[r2SCAN+rVV10] strontium manganese arsenide SrMn2As2 (space group P-3m1): volume = 22.9 Å³/atom
[r2SCAN+rVV10] cesium cadmium phosphide CsCdP (space group P4/nmm): volume = 29.1 Å³/atom
[r2SCAN+rVV10] AsISe (space group P3m1): volume = 28.6 Å³/atom; vs measured: AsISe (P21/c): volume 30.09 Å³/atom (diffraction)
[r2SCAN+D4] BrI4Ta (space group Cc): volume = 43.0 Å³/atom